Pb₃Si₅ in R3m was studied in hybrid DFT (HSE06), where its calculated band gap equals 0.00 eV. PbZn₃Se₂STe in Cm was studied in DFT (LDA), where its formation energy equals -0.50 eV/atom. NaAg₂ScCl₆ in R3̄ was studied in PBEsol+SOC, where its hole mass (harmonic mean over directions) equals 7.019 m_e. Within DFT-PBEsol, CaAg₂InS₄ in I4̄2m is found to have a bulk modulus of 59 GPa. YMnSi in P4/nmm was studied in HSEsol, where its calculated band gap equals 0.00 eV. AuIn₃As₂Te₂ in P4̄m2 (+6.75% shear strain between [110] and [001]) was studied in r²SCAN+SOC, where its energy relative to the unstrained cell equals 12.21 meV/atom and its shear stress equals 1.888 GPa. Within DFT (LDA), ScTa₂ in Fd3̄m is found to have a volume of 19.4 Å³/atom. CaBiS2Cl in C2/m was studied in DFT-PBEsol, where its hole mass (harmonic mean over directions) equals 1.918 m_e, its shear modulus (Hill average) equals 17.67 GPa, its Young's modulus (Hill average) equals 44.92 GPa, its Poisson's ratio (Hill average) equals 0.271 and its longitudinal speed of sound in a polycrystal equals 3.536 km/s. Pb4Sn2S2TeSe3 in C2 was studied in DFT (r2SCAN), where its density equals 7.130 g/cm³, its mean distance to the nearest neighbour equals 2.914 Å, its lattice constant a equals 7.491 Å, its lattice constant b equals 13.17 Å, its lattice constant c equals 7.497 Å and its β of the conventional cell equals 109.7 °. Rb4HCl3 in Cmmm (at 4 GPa) was studied in TASK, where its calculated band gap equals 6.33 eV. Within rMS-RPBEl, Cu3Au-type Pt₃Sn (+1% biaxial strain in the (111) plane) is found to have a volume of 16.2 Å³/atom. Experimentally, unstrained Pt3Sn (Pm-3m) has a volume of 16.00 Å³/atom (diffraction). Within PBEsol+SOC, MgLu₂Ag in Fm3̄m is found to have a volume of 22.9 Å³/atom. Al₃NPSb in P3m1 was studied in DFT (r2SCAN), where its formation energy equals -0.35 eV/atom. TiIrCu₄ in F4̄3m was studied in DFT (r2SCAN), where its electron-phonon coupling constant λ equals 0.388 and its electrons' mean free path at 300 K equals 3.119 nm. Within DFT-PBEsol, CuSnBiTe in R3m is found to have a calculated band gap of 0.00 eV. Within PET-MAD-S 1.6 (machine-learned potential), MgHg₂ZnTe₄ in Pmm2 is found to have a formation energy of -0.52 eV/atom. Ag₂Al in Cm was studied in WC (remark: doubtful: it includes the strain energy of another functional's geometry), where its formation energy equals -0.10 eV/atom. In₂SeBrCl₃ in Fmm2 was studied in DFT-PBEsol, where its formation energy equals -0.56 eV/atom. PbCd₃Zn₂Se₆ in Cm was studied in DFT (r2SCAN), where its mean distance from Cd to its 4 nearest neighbours equals 2.666 Å. Within DFT (r2SCAN), thorium dioxide in Fm3̄m is found to have a lattice constant a of 5.603 Å, a density of 9.973 g/cm³, a mean distance to the nearest neighbour of 2.426 Å, a shortest distance from Th to its first shell of neighbours of 2.426 Å and a longest distance from Th to its first shell of neighbours of 2.426 Å. When it is measured, a = 5.58 Å (C1 (fluorite or antifluorite type)) and the density is 10 g/cm³ (face-centered cubic, 298 K, x-ray). Ni₄Cu₃ in R3 was studied in DFT (r2SCAN), where its density equals 9.299 g/cm³, its mean distance to the nearest neighbour equals 2.449 Å, its lattice constant a equals 6.571 Å, its lattice constant c equals 6.096 Å and its mean distance from the Ni site to its 12 nearest neighbours equals 2.482 Å. Within rVV10, LuTaS₄ in C2/c (remark: doubtful: it includes the strain energy of another functional's geometry) is found to have a formation energy of -1.44 eV/atom. LaPt₂Si₂ in I4/mmm was studied in DFT (r2SCAN), where its resistivity times mean free path, ρλ (along c) equals 10.56 10⁻¹⁶ Ω m². Si₅C in I4̄m2 (+0.75% biaxial strain in the (001) plane) was studied in DFT (LDA), where its density of states within about 0.2 eV of the Fermi level equals 0.048 states/eV per atom. Within SevenNet-0+D3(BJ) (machine-learned potential), KPdO₆Br in P312 is found to have a shear modulus (Hill average) of 23.06 GPa, a Young's modulus (Hill average) of 59.88 GPa, an elastic constant C11 of 133.5 GPa, an elastic constant C12 of 73.18 GPa, an elastic constant C13 of 18.79 GPa and an elastic constant C33 of 46.28 GPa. AlB₄N₅ in R3m was studied in DFT-PBEsol, where its hole mass (harmonic mean over directions) equals 0.977 m_e, its shear modulus (Hill average) equals 242.0 GPa, its Young's modulus (Hill average) equals 581.0 GPa, its elastic constant C11 equals 694.4 GPa and its elastic constant C12 equals 140.8 GPa. MgMoCu₂ in P4/mmm was studied in WC, where its density of states within about 0.2 eV of the Fermi level equals 0.466 states/eV per atom and its mean Fermi velocity equals 5.400 10⁵ m/s. LuAu2AgGa2 in P-3m1 was studied in DFT-PBEsol, where its elastic constant C33 equals 117.7 GPa, its elastic constant C44 equals 29.01 GPa, its Drude plasma energy (mean over directions) equals 6.345 eV, its Drude plasma energy (in the basal plane) equals 6.119 eV, its Drude plasma energy (along c) equals 6.773 eV and its resistivity times mean free path, ρλ (mean over directions) equals 10.43 10⁻¹⁶ Ω m². Within DFT-PBEsol, LaCuSnS₃ in P2₁/m (-1% biaxial strain in the (001) plane) is found to have a lowest optical phonon at the zone centre (negative if imaginary) of 42.71 cm⁻¹, a mean electronic relative permittivity of 9.594 and a long-wavelength refractive index (mean over directions) of 3.098. LuZnNO in P4/mmm was studied in PET-OMat-S (machine-learned potential), where its shear modulus (Hill average) equals 108.5 GPa, its Young's modulus (Hill average) equals 265.6 GPa, its elastic constant C11 equals 267.3 GPa, its elastic constant C12 equals 56.83 GPa, its elastic constant C13 equals 108.5 GPa and its elastic constant C33 equals 417.6 GPa. AgCuZnTiSe₄ in I4̄ was studied in PET-OMat-S (machine-learned potential), where its elastic constant C44 equals 16.88 GPa, its Poisson's ratio (Hill average) equals 0.387, its longitudinal speed of sound in a polycrystal equals 3.799 km/s, its transverse speed of sound in a polycrystal equals 1.629 km/s and its elastic Debye temperature equals 189.9 K. BeZnTeS in Pm was studied in DFT-PBEsol, where its formation energy equals -0.58 eV/atom.